DFT results

Formula  Space group  Theory  Remark  net magnetization [μB per atom]  experiment
V5Si3 (pentavanadium trisilicide)  I4/mcm, #140  PBE+D3  -  0.00  -
spinel zinc thiochromite  Fd-3m, #227  B3LYP  -  0.86  saturation moment per atom 0.8571 μB (single crystal, in a saturating field, 1.5 K, pulsed-field magnetisation)
α-Sm  R-3m  LDA  4f moments left out  0.00  -
hexagonal nickel sulphide  -  LDA  -  0.00  -